C12H8O4S4 (C2221): calculated and measured properties

Volume
- lab: 11.22 Å³/atom (293 K, diffraction)
- calculated, SevenNet-l3i5+D3(BJ) (machine-learned potential): 10.6 Å³/atom
- calculated, rVV10: 10.78 Å³/atom
- calculated, r2SCAN+D3(BJ)-ATM: 10.86 Å³/atom
- calculated, r2SCAN+D3(BJ): 10.73 Å³/atom